Calculated properties

With r2SCAN+rVV10, we obtain for Ag₃K₃As₂ (space group R3̄m) a cell volume per atom of 26.9 Å³/atom. In experiments on it, the volume is 27.64 Å³/atom (diffraction).
Calculations on orthorhombic distrontium silicide with r2SCAN+rVV10 yield a density of 3.42 g cm⁻³, a formation energy ΔEcp relative to the most competing phases of -37 meV atom⁻¹ and an atomization energy per atom of 3.38 eV atom⁻¹.
Calculations on Zn₂Ba₅ON₄ (space group I4/mmm) with r²SCAN yield a net magnetic moment μ of 0.00 μ_B/atom.
With r2SCAN+rVV10, we obtain for HfRb₂O₃ (space group Cmcm) a net magnetic moment μ of 0.00 μ_B/atom.